[BLYP] ordered Mg₀.₄Zn₀.₆S₀.₆Se₀.₄ (Cm): volume per atom = 24.2 Å^3/atom
[PET-MAD-S 1.6 (machine-learned potential)] Sc₂S₂Se (Immm): E_form = -2.13 eV per atom
[PBEsol] CsLiZnTe₂ (I4̄m2): elastic-constant Debye temperature TD = 181.3 K
[PBEsol] BSb (P42/mnm): volume per atom = 18.8 Å^3/atom
[ωB97X] SrPbS₂ (P4/mmm): theoretical E_gap = 5.30 eV
[r2SCAN+SOC] TaMoSi₂As₂ (P4mm): mean density of states in a window of roughly ±0.2 eV centred on EF = 0.343 states/eV per atom
[PBEsol] BeCN₂ (I4̄m2), -1% [001] uniaxial strain: lowest optical-branch frequency at the BZ center (negative for an imaginary mode) = 360.7 cm-1
[PBEsol] CsCl-type ScRu: cell length a = 3.169 Å, D_calc = 7.620 g cm⁻³, mean NN distance = 2.744 Å, avg. distance from Ru to its 8 NNs = 2.744 Å; vs lab value: a = 3.203 Å (experimental lattice constant quoted from earlier work), density 7.4 g/cm³ (B2)
[HSE06+D3] SeOF₂ (P2₁/m), at a pressure of 1 GPa: cell length a = 4.053 Å, b-axis length = 7.280 Å, c lattice constant = 4.482 Å, D_calc = 3.539 g cm⁻³, mean NN distance = 1.668 Å, d_min(F–first shell) = 1.756 Å
[LDA] ordered Cs₀.₅Rb₀.₅ZnI₃ (Cm) (remark: doubtful: it relaxed to a cell whose proportions differ from the given one's by over 8%): volume per atom = 39.1 Å^3/atom
[HSE06] Rb₂PdSe₂ (Immm): theoretical E_gap = 1.81 eV
[r2SCAN] SrCuAl₂Si (C2): D_calc = 3.997 g cm⁻³, mean NN distance = 2.674 Å, avg. distance from Cu to its 4 NNs = 2.558 Å
[PBEsol+SOC] CuAl2-type FeGe₂: theoretical E_gap = 0.00 eV; vs lab value: band gap 0 eV (metallic, no gap)
[rVV10] Co₂NiSn₃ (C2/m): mean density of states in a window of roughly ±0.2 eV centred on EF = 0.669 states/eV per atom
[LDA] In₂Te (C2/m), under biaxial strain of -1.5% in the (001) plane: mean density of states in a window of roughly ±0.2 eV centred on EF = 0.360 states/eV per atom
[PET-OMat-S (machine-learned potential)] HfZr2In9 (Fmmm): E_form = -0.17 eV per atom